First-principles data

- CdZnTe2 (space group P3m1, trigonal): PBEsol (remark: without LO-TO splitting) highest zone-center phonon frequency 175 cm-1
- hcp Re (space group P63/mmc): PBE+rVV10L (remark: without LO-TO splitting) highest zone-center phonon frequency 114 cm-1
- KSnSb (space group P63mc): PET-OMAD-S (machine-learned potential) bulk modulus 22 GPa
- Hf2Au (space group I4/mmm, tetragonal): r2SCAN (remark: doubtful: it includes the strain energy of another functional's geometry) formation energy -0.46 eV/atom
- K2AgP (space group Cmcm, orthorhombic): PET-OMAD-S (machine-learned potential) volume 27.3 Å³/atom; vs measured: volume = 28.14 Å³/atom (diffraction)
- HfPtSi (space group F-43m, cubic), -0.75% (111) biaxial strain: GW (G0W0@PBE) calculated smallest direct gap 2.692 eV
- TiInN2 (space group P4/nmm, tetragonal), superlattice period 2 + 2: r2SCAN density of states within about 0.4 eV of the Fermi level 0.261 states/eV per atom
- alpha-tin, +1.5% (001) biaxial strain: PBEsol density of states within about 0.2 eV of the Fermi level 0.080 states/eV per atom, shear modulus (Hill average) 21.11 GPa, Young's modulus (Hill average) 53.74 GPa, energy relative to the unstrained cell 2.453 meV/atom, mean in-plane stress, positive in tension 0.893 GPa, Poisson's ratio (Hill average) 0.273; vs measured: unstrained Sn (I41/amd): shear modulus = 20 GPa; unstrained Sn (beta (white tin), I41/amd): Poisson's ratio = 0.33; unstrained Sn (β, I41/amd): Young's modulus = 54 GPa
- K2MgI4 (space group I4/mmm, tetragonal): r2SCAN hole mass (harmonic mean over directions) 1.257 m_e
- rhombohedral lanthanum aluminate (space group R-3c, rhombohedral), 8 GPa: PBEsol volume 10.4 Å³/atom; vs measured: LaAlO3 (R-3c) at ambient pressure: volume = 10.85 Å³/atom (diffraction)
- CsCl-type cesium iodide (space group Pm-3m, cubic): r2SCAN shear modulus (Hill average) 7.52 GPa, Young's modulus (Hill average) 18.74 GPa, elastic constant C11 24.34 GPa, elastic constant C12 6.30 GPa, elastic constant C44 6.65 GPa; vs measured: shear modulus = 7.28 GPa (CsCl type, 295 K, Hill average of measured single-crystal constants, ultrasonic pulse), Young's modulus = 18 GPa (cubic, polycrystal, 293 K), C11 = 24.46 GPa (CsCl type, single crystal, 298 K, adiabatic), C12 = 6.7 GPa (single crystal, 298 K, adiabatic), C44 = 6.29 GPa (CsCl type, single crystal, 298 K)
- HfMoN2 (space group P-6m2): PBEsol volume 10.6 Å³/atom
- InAl2N2As (space group I-4m2, tetragonal): PET-OMat-S (machine-learned potential) shear modulus (Hill average) 49.67 GPa, Young's modulus (Hill average) 129.5 GPa, elastic constant C11 158.7 GPa, elastic constant C12 73.37 GPa, elastic constant C13 91.19 GPa, elastic constant C33 163.1 GPa
- AlB2-type zirconium diboride (space group P6/mmm, hexagonal), 10 GPa: PBEsol (remark: doubtful) resistivity from phonons at 300 K (along c) 4.890 μΩ cm; vs measured: ZrB2 (AlB2-type hexagonal, P6/mmm) at ambient pressure: resistivity = 10 μΩ cm (ceramic, 300 K, four-probe ac resistivity)
- wurtzite beryllium oxide (space group P6_3mc, hexagonal): PBEsol volume 6.9 Å³/atom; vs measured: volume = 6.90 Å³/atom (diffraction)
- ScPd2Al (space group Fm-3m, cubic), at the lattice parameters of ScAg2Al: LDA density of states within about 0.2 eV of the Fermi level 0.505 states/eV per atom, mean Fermi velocity 6.150 10⁵ m/s